DFT results

As$_{2}$BiIn$_{4}$N (space group P3m1) was studied in PET-MAD-S 1.6 (machine-learned potential), where its Hill-averaged shear modulus G$_{H}$ equals 18.48 GPa, its modulus of elasticity (Hill average) equals 49.92 GPa, its stiffness matrix element C11 equals 76.29 GPa, its stiffness matrix element C12 equals 45.88 GPa, its stiffness matrix element C13 equals 38.83 GPa and its stiffness matrix element C33 equals 104.5 GPa.
Within r2SCAN+rVV10, BN (space group P$\bar{6}$m2) (+0.5% uniaxial deformation along [0001]) is found to have an average volume per atom of 8.9 Å³/atom. As measured, unstrained BN (F-43m) has a volume of 5.91 Å³/atom (diffraction).
Within GGA-PBEsol, AlPt$_{3}$ (space group P$\bar{6}$m2) (lattice parameters set to Au$_{3}$Al values) is found to have a ρλ product along [001] of 16.39 10⁻¹⁶ Ω m².
Within r²SCAN, MgN$_{4}$Y$_{2}$Zr (space group I$\bar{4}$2m) (lattice parameters set to MgIn$_{2}$ZrN$_{4}$ values) (remark: without LO-TO splitting) is found to have a maximum zone-center phonon frequency (no LO-TO splitting) of 725 cm-1.
Cl$_{3}$IInNaRb$_{2}$ (space group Pm) was studied in GGA-PBEsol, where its orientationally averaged electronic relative permittivity ε$_{r}$,∞ equals 3.128 and its polarization-averaged long-wavelength refractive index equals 1.769.
CaO$_{2}$P$_{2}$Sc$_{2}$Sr (space group Pm) was studied in HSE06, where its computed VBM–CBM gap equals 2.37 eV.
CoFeGaV (space group F$\bar{4}$3m) (biaxially strained by -1.6% in the (001) plane) was studied in r²SCAN, where its average volume per atom equals 11.5 Å³/atom.
H$_{8}$PdPtSr$_{2}$ (space group C2/m) was studied in r²SCAN, where its average volume per atom equals 12.3 Å³/atom.
Within r²SCAN, Mg$_{3}$O$_{8}$V$_{2}$ (space group Cmce) (biaxially strained by +1.5% in the (100) plane) is found to have an ε$_{s}$ of 9.3. In experiments on unstrained Mg3O8V2 (orthorhombic, Cmce), the static permittivity is 9.1 (ceramic, microwave frequency, sintered at 1050 C).
Al8As5Sb3 (space group R3m) was studied in r²SCAN, where its formation energy equals -0.46 eV per atom.
Within PBEsol+U, CrInLi$_{2}$O$_{4}$ (space group C2/m) is found to have a largest atomic spin magnetic moment of 2.888 μB.
Within DD-r2SCANH, Cs$_{2}$F$_{6}$IrNa (space group Fm$\bar{3}$m) is found to have a computed minimum direct energy gap of 7.320 eV.
SSe$_{3}$Sr$_{6}$Te$_{2}$ (space group C2/m) was studied in vdW-DF-C09 (remark: doubtful), where its electron band mass equals 0.36 m_0.
GeSi$_{3}$ (space group P$\bar{4}$m2) (at 2 gigapascals) was studied in Tersoff (force field), where its average volume per atom equals 20.2 Å³/atom.
Within OFR2, CoPtW2P4 (space group P-3m1) is found to have an average volume per atom of 14.0 Å³/atom.
Within r²SCAN, NbCu2Pt (space group P4/mmm) is found to have a formation energy of -0.02 eV per atom.
Al$_{6}$As$_{5}$P (space group C222) was studied in HSE06, where its computed VBM–CBM gap equals 2.05 eV.
AsPSr$_{4}$ (space group Cmcm) was studied in GGA-PBEsol, where its bulk elastic modulus equals 34 GPa.
PbSe$_{5}$Sn$_{4}$ (space group I4/m) (at 8 gigapascals) was studied in GGA-PBEsol (remark: without LO-TO splitting), where its maximum zone-center phonon frequency (no LO-TO splitting) equals 156 cm-1.
BaSi$_{2}$ (space group P6/mmm) (-3% biaxial strain in (11$\bar{2}$0), no Poisson relaxation) was studied in rSCAN, where its average DOS within approximately ±0.2 eV of the Fermi level equals 0.537 states/eV per atom and its mean Fermi speed equals 5.848 10⁵ m/s.
In$_{4}$S$_{3}$SeTe$_{2}$ (space group R3m) was studied in r2SCAN+D3(BJ) (remark: without LO-TO splitting), where its maximum zone-center phonon frequency (no LO-TO splitting) equals 270 cm-1.
Al$_{2}$In$_{3}$N$_{2}$P$_{3}$ (space group R3m) (+2.4% [1$\bar{1}$00] uniaxial strain, lateral dimensions fixed) was studied in r²SCAN, where its mean NN distance equals 2.226 angstrom, its minimum first-shell distance around Al equals 1.874 angstrom and its longest Al–neighbour distance in the first coordination sphere equals 2.367 angstrom.
Within SevenNet-0 (machine-learned potential), AuTaZn$_{4}$ (space group P6/mmm) is found to have a Hill-averaged shear modulus G$_{H}$ of 26.30 GPa, a modulus of elasticity (Hill average) of 74.33 GPa, a stiffness matrix element C11 of 188.0 GPa, a stiffness matrix element C12 of 129.9 GPa, a stiffness matrix element C13 of 103.8 GPa and a stiffness matrix element C33 of 234.9 GPa.
Bi$_{2}$K$_{3}$Li$_{2}$Rb (space group Pm) was studied in GGA-PBEsol (remark: doubtful), where its hole effective mass (harmonic mean over directions) equals 1.708 m_0.
CuHfMoZr (space group F$\bar{4}$3m) was studied in r2SCAN+rVV10, where its computed VBM–CBM gap equals 0.00 eV.
Within HSE06, AgAuCa (space group Imm2) is found to have a formation energy of -0.49 eV per atom.
Within HSE06+D3(BJ), Hf2SSe2Te (space group P3m1) is found to have a lowest optical phonon frequency at Γ (imaginary shown as negative) of 27.50 cm-1.
Within HSE12, Hf$_{2}$Se$_{6}$Ti (space group C2/m) is found to have a computed VBM–CBM gap of 0.92 eV.
Within r²SCAN, ScPdSn (space group P63mc) is found to have a formation energy of -0.87 eV per atom.
Within HSE06, Cu$_{2}$IrPt (space group Fm$\bar{3}$m) is found to have an average DOS within approximately ±0.2 eV of the Fermi level of 0.872 states/eV per atom and a mean Fermi speed of 3.530 10⁵ m/s.
Within GGA-PBEsol, A15 PdV$_{3}$ is found to have a formation energy of -0.16 eV per atom.
Within r²SCAN, VO2 (space group Fm-3m) (on the lattice of CrO2) (remark: without LO-TO splitting) is found to have a maximum zone-center phonon frequency (no LO-TO splitting) of 599 cm-1. In experiments on unstrained VO2 (low-temperature phase, P21/c), the highest zone-centre phonon is 710 cm⁻¹ (infrared-active, E perpendicular to a_m, infrared spectroscopy).